DFT results

Formula	Symmetry	Functional	Volume per atom [Å³ per atom]	observed
CTGS (CTGS)	-	r2SCANh	12.2	volume = 12.35 Å³/atom (diffraction)
hexagonal Ti7MoN8	P63/mmc, no. 194	r2SCAN	9.5	-
tetragonal K2Zn13S14	P-4m2, no. 115	r2SCAN	20.2	-
orthorhombic tantalum pentoxide	C2221, no. 20	r2SCAN	12.2	Ta2O5 (Pmmm): volume = 12.73 Å³/atom (diffraction)
tetragonal NaLiO	P4/nmm, no. 129	r2SCAN	10.8	-
monoclinic Hf3NbSi4As4	C2/m, no. 12	r2SCAN	17.3	-
Si39BC39As	Cm	r2SCAN	10.4	-
Ba24SbN7F24	Cm	r2SCANh	23.7	-
rhombohedral Ga3PSe2	R3m, no. 160	vdW-DF-cx	23.2	-
Ge3Mo2O12	P21/c	r2SCAN+rVV10	10.4	-
monoclinic Ba5In3HfTa3O18	C2/m, no. 12	r2SCANh	14.1	-
Tl2GaCl9	C2221	r2SCAN	31.7	-
triclinic Ba18Y11BiMo6O54	P-1, no. 2	r2SCAN	15.5	-
Mn6TiO8	Fm-3m	r2SCAN	11.3	-
Na4GeNb2TeO12	C2	r2SCAN	13.3	-
tetragonal CsTi2As2O	P4/mmm, no. 123	r2SCAN	22.5	-